| compound | space group | case | functional | remark | result | expt. |
|---|---|---|---|---|---|---|
| tetragonal Be2SeTe | I-42d, no. 122 | - | phonons at Γ and the response to a field (r²SCAN+rVV10) | - | static dielectric constant used in AMSET 7.9; effective POP energy 66 meV | - |
| CoPtAl | Cmcm | (001) surface | r²SCAN | - | work function φ 4.34 eV | - |
| L12 Fe3Ge | - | - | r²SCAN | - | volume 12.3 Å3/atom | Fe3Ge (P63/mmc): volume = 12.21 Å³/atom (diffraction) |
| tetragonal F2KNb4O4 | P4/mmm, no. 123 | - | r²SCAN | - | Fermi velocity (RMS average) 5.47 10⁵ m/s | - |
| tetragonal Mo9NiSi6 | I-42m, no. 121 | - | r²SCAN | - | width of the photon-energy interval showing hyperbolic behaviour 0.00 eV; C* 5; CIE L* 80.3; a* 2; yellowness (b*) 5; lowest of the three principal plasma energies 1.99 eV | - |
| orthorhombic GeS2Sc4 | Cmcm, no. 63 | - | r²SCAN | - | bulk elastic modulus 95 GPa | - |
| orthorhombic TmZn3 | Pnma, no. 62 | - | r²SCAN, for the best-conducting or the mean polarisation | above a zero of ε1 at 0.88 eV that is too damped to count | lowest plasmon energy ħω_p (highest-conductivity or averaged polarization) 13.76 eV | - |
| orthorhombic Mo3Ta | Immm, no. 71 | start: PBEsol | G0W0@PBEsol | - | electron lifetime at 2 eV (G0W0 on PBEsol) 15.6 fs; electron inelastic mean free path at 2 eV (G0W0 on top of PBEsol) 6.0 nm; quasihole lifetime at 2 eV from one-shot GW on top of PBEsol 8.4 fs; PBEsol+G₀W₀ inelastic mean free path (IMFP) of 2 eV holes 3.5 nm; electron inelastic mean free path at 5 eV (G0W0 on top of PBEsol) 1.2 nm | - |
| orthorhombic Ba2Cu3Sn5 | Ibam, no. 72 | (321) surface | r²SCAN | - | specific surface energy 0.65 J m-2 | - |
| O7Y2Zr2 pyrochlore | - | - | r²SCAN | without LO-TO splitting | highest phonon wavenumber at q = 0 (without LO–TO splitting) 778 cm^-1 | - |
| tetragonal CsLiTe2Zn | I-4m2, no. 119 | - | an optimally tuned hybrid (PBE-based) | - | tuned fraction of short-range exact exchange 34.4 %; WF spread Ω for the orbital used to tune the hybrid 3.28 Å² | - |
| orthorhombic K2PdSe2 | Immm, no. 71 | (011) surface | r²SCAN+rVV10 | - | specific surface energy 0.37 J m-2 | - |
| monoclinic P2Se6Sr2 | P2_1/c, no. 14 | - | strained cells' levels (r²SCAN, without spin-orbit coupling) | - | deformation potential E_def of the valence band 0.6 eV | - |
| orthorhombic C2Nb2Zr | Immm, no. 71 | - | r²SCAN | - | modulus of rigidity 135 GPa; modulus of elasticity in tension 332 GPa | - |
| tetragonal HgMgP4Si2 | I-4, no. 82 | - | HSE06 | - | total magnetic moment per atom 0.00 Bohr magnetons per atom | - |
| HgZn2Te3 | Cc | temperature: 300 | PBEsol | - | κ_L along the c axis at 300 K from the phonon BTE with PBEsol 2.32 W m⁻¹ K⁻¹ | - |
| orthorhombic LaSrZn10 | Pmmm, no. 47 | - | r²SCAN | - | total magnetic moment per atom 0.00 Bohr magnetons per atom | - |
| hexagonal INPr2 | P6_3/mmc, no. 194 | - | linear response in r²SCAN | - | electron-phonon coupling strength 0.28 | - |
| tetragonal CrO6Ta2 | P4_2/mnm, no. 136 | - | HSE06 | - | calculated lowest direct bandgap 1.19 eV | - |
| orthorhombic O5Ta2 | Pmmn, no. 59 | temperature: 300, mass of: Ta, mass: 92.9 | Boltzmann equation in r²SCAN, with Ta's mass set to 92.9 | - | κ_l,avg (300 K, BTE, r2SCAN, mass of one element modified) 11.29 W m⁻¹ K⁻¹; maximum directional κ_L at 300 K from the r2SCAN phonon Boltzmann transport equation with one element's mass modified 16.76 W m⁻¹ K⁻¹; smallest principal component of the lattice thermal conductivity tensor at 300 K from the Boltzmann transport equation with r²SCAN and a modified mass for one element 5.88 W m⁻¹ K⁻¹; ratio of maximum to minimum directional lattice thermal conductivity at 300 K from the Boltzmann transport equation with r2SCAN and an altered atomic mass for one element 2.85; isotopically pure average lattice thermal conductivity at 300 K (r2SCAN, BTE, one element's mass changed) 11.30 W m⁻¹ K⁻¹; average phonon linewidth-to-frequency ratio at 300 K from the r2SCAN Boltzmann transport equation with the mass of one element modified 3.10 % | - |
| tetragonal La2PbTe4 | I-42d, no. 122 | (211) surface | r²SCAN | - | specific surface energy 0.41 J m-2 | - |
| orthorhombic BaCuScTe3 | Cmcm, no. 63 | - | r²SCAN+rVV10 | - | formation energy per atom -1.37 eV atom⁻¹ | - |
| Y3Pd2Au3 | P-62m | - | Ziman's formula (on r²SCAN's electron-phonon coupling, with PBEsol's spin-orbit correction) | - | (1/ρ)(dρ/dT) of the phonon-limited resistivity at 300 K in r2SCAN with any SOC correction 0.344 % per K | - |
| rhombohedral Ag3Mg4Sn | R-3m, no. 166 | - | r²SCAN, with independent particles | - | film extinction coefficient at 193 nm 1.46; thin-film refractive index (n) at λ = 193 nm 0.55; absorber thickness for OD = 3 at λ = 193 nm 81 nm | - |